Simulation summary

the learned potential PET-OMATPES, at its own relaxed structure and not DFT's predicts that Sr2Co3N4 (space group P4/nmm) has a volume V after geometry optimisation with a machine-learned force field of 12.94 Å³ per atom, a formation energy from a machine learning potential at its own optimized geometries of -0.234 eV/atom and a ΔE_MLIP vs. competing phases (all phases MLIP-relaxed) of 168 meV atom⁻¹.
As measured, Fe8TaHf3 (alloy, P63/mmc) has a bulk modulus of 247 GPa (synchrotron X-ray diffraction to 10 GPa). DFT (r2SCAN) gives Fe8TaHf3 (space group No. 156) a bulk modulus B0 of 157 GPa.
r2SCAN+U predicts that NiGe2O5 (space group No. 194) (remark: the magnetic order is undecided) has a largest atomic magnetic moment of 1.72 Bohr magnetons, a magnetization of 0.28 T and an E(lowest non-FM order) − E(FM) of 0.0 meV per magnetic atom.
DFT (r2SCAN) gives AlCu3Ti2 (10-11) (space group No. 194) an E_surf of 2.04 J/m^2.
As measured, TiZrO4 (orthorhombic, Pbcn) has a density of 5.15 g/cm³ (theoretical density from unit cell). DFT (r2SCAN) predicts that TiZrO4 (space group No. 13) has a density ρ of 5.30 g/cm^3, an E_hull (compound itself excluded from the hull) of 5 meV atom⁻¹ and a crystal binding energy relative to isolated atoms of 7.15 eV/atom.
DFT (r2SCAN) gives CdAg2GeO4 (space group No. 12) a volume per atom of 13.5 Å³ per atom.
DFT (r2SCAN) predicts that Sn2RhRu3Fe2 (space group No. 115) has a bulk modulus B0 of 215 GPa.
r2SCAN+rVV10 gives As2O3 (0 0 1) (space group No. 4) an E_surf of 0.16 J/m^2.
DFT (r2SCAN) gives CoMnAs (space group No. 216) a density ρ of 7.38 g/cm^3, an E_hull (compound itself excluded from the hull) of 85 meV atom⁻¹, a crystal binding energy relative to isolated atoms of 3.85 eV/atom and a N(EF) of 0.58 per eV per atom.
DFT (r2SCAN) predicts that ThCr2Si2-type Ru2BaAs2 (space group No. 139) has a density ρ of 7.56 g/cm^3, an E_hull (compound itself excluded from the hull) of -157 meV atom⁻¹, a crystal binding energy relative to isolated atoms of 4.89 eV/atom and a N(EF) of 0.34 per eV per atom.
DFT (r2SCAN) gives V3O4 (1 1 2) (space group No. 139) an E_surf of 1.17 J/m^2.
r2SCAN+U+rVV10 predicts that TiCrF8 (space group No. 4) has a computed minimum direct energy gap of 1.35 eV.
r2SCAN+U+rVV10 predicts that CsFeI4 (space group Pnma) has a density ρ of 4.22 g/cm^3 and an E_hull (compound itself excluded from the hull) of 49 meV atom⁻¹.
DFT (r2SCAN) predicts that Ag2HfTiO5 (space group P1) has a density ρ of 7.21 g/cm^3, an E_hull (compound itself excluded from the hull) of 40 meV atom⁻¹ and a crystal binding energy relative to isolated atoms of 5.83 eV/atom.
hybrid DFT (HSE06) gives Ti2SiN4 (space group Fd-3m) a computed electronic band gap of 0.22 eV.
DFT (r2SCAN) gives Cu2SiO5 (space group No. 2) a density ρ of 3.73 g/cm^3, an E_hull (compound itself excluded from the hull) of 49 meV atom⁻¹ and a crystal binding energy relative to isolated atoms of 4.81 eV/atom.
DFT (r2SCAN) gives ZnVC (space group No. 129) a density ρ of 6.53 g/cm^3, an E_hull (compound itself excluded from the hull) of 78 meV atom⁻¹, a crystal binding energy relative to isolated atoms of 4.91 eV/atom and a N(EF) of 0.45 per eV per atom.
hybrid DFT (HSE06) predicts that Fe12BaO19 (space group No. 186) has an E_f of -1.85 eV/atom.
r2SCAN+U predicts that Fe9Mn3O16 (space group No. 115) has a volume per atom of 11.1 Å³ per atom.
r2SCAN+rVV10 predicts that AlGa2SbTe6 (space group No. 1) (no spin) has a density ρ of 5.50 g/cm^3 and a crystal binding energy relative to isolated atoms of 3.10 eV/atom.
r2SCAN+U gives VHfAg2O5 (space group No. 2) an E_f of -2.21 eV/atom.
DFT (r2SCAN) predicts that Mn2HfMg (space group No. 1) (remark: the magnetic order is undecided) has a net spin moment of 0.04 μ_B/atom.
DFT (PBEsol) predicts that MoN9 (space group No. 221) has an E_f of 0.34 eV/atom.
r2SCAN+DMFT at 600 K with a fixed double counting predicts that Be5Mn3Nb3Mg (space group No. 156) (double counting: fixed, bands: r2scan, kelvin: 600) has a magnetic-ion contribution to the states at the poorer edge of the DMFT gap (0 if there is no gap or a wide band sets it) of 0.00 %.